First-principles data

formula & space group & system & lab value & method & remark & result \\
\hline
As₄ClKO₆ & P6/mmm & - & volume 17.68 Å³/atom (diffraction) & r2SCAN+rVV10 & - & volume 17 Å³ per atom \\
CuO₃Ta & C2/m & p-type conduction & - & HSE06 + SOC & The holes are so heavy that they may hop rather than move in bands, which the calculation assumes & thermopower at 600 K for a doping level of 1e+18 cm⁻³ 810 μV/K; thermopower at 600 K for a doping level of 1e+19 cm⁻³ 612 μV/K; thermopower at 600 K for a doping level of 1e+20 cm⁻³ 413 μV/K; thermopower at 600 K for a doping level of 1e+21 cm⁻³ 213 μV/K \\
Ag₂GeIn₂S₆ & Cc & - & - & r²SCAN & - & Fröhlich polaron constant α of conduction electrons 0.834; electron polaron binding energy 21 meV; conduction-band polaron mass 0.28 m₀; hole–LO-phonon Fröhlich coupling αh 1.86; polaron binding energy for holes 46 meV; hole-polaron mass m_pol 1.6 m₀ \\
AgGa₅S₈ & P-42m & at 300 K & - & r²SCAN & - & 3rd-order/2nd-order force ratio in percent for thermal displacements with classical statistics 18; 100 × τ_4ph⁻¹/τ_total⁻¹ for heat-carrying modes 14; percentage contribution of tunneling to thermal conductivity 4 \\
IrO₆SnSr₂ & P2₁/c & - & - & r²SCAN & - & root-mean-square displacement of Sr along one axis at 298 K 0.082 Å; root-mean-square displacement of Sn along one axis at 298 K 0.056 Å; root-mean-square displacement of Ir along one axis at 298 K 0.051 Å; root-mean-square displacement of O along one axis at 298 K 0.088 Å \\
B₃Ba₃BiO₉ & R-3 & at 300 K & - & r²SCAN & - & cutoff frequency for 50% of the phonon heat transport 37 cm^-1; cutoff frequency for 90% of the phonon heat transport 124 cm^-1 \\
BaO₆PV & P2₁/c & at 600 K & - & r²SCAN & - & lattice thermal conductivity κL in the a direction 0.86 W/(m K); κL along b 1.2 W/(m K); lattice thermal conductivity along the c axis 1.3 W/(m K) \\
Ba3W2O9 & R-3c & - & - & r²SCAN & - & sum of the 0 K compliance matrix elements S11 and S12 5.00 1/TPa; elastic compliance constant s13 at T = 0 K -1.30 1/TPa; elastic compliance constant s33 at T = 0 K 8.92 1/TPa \\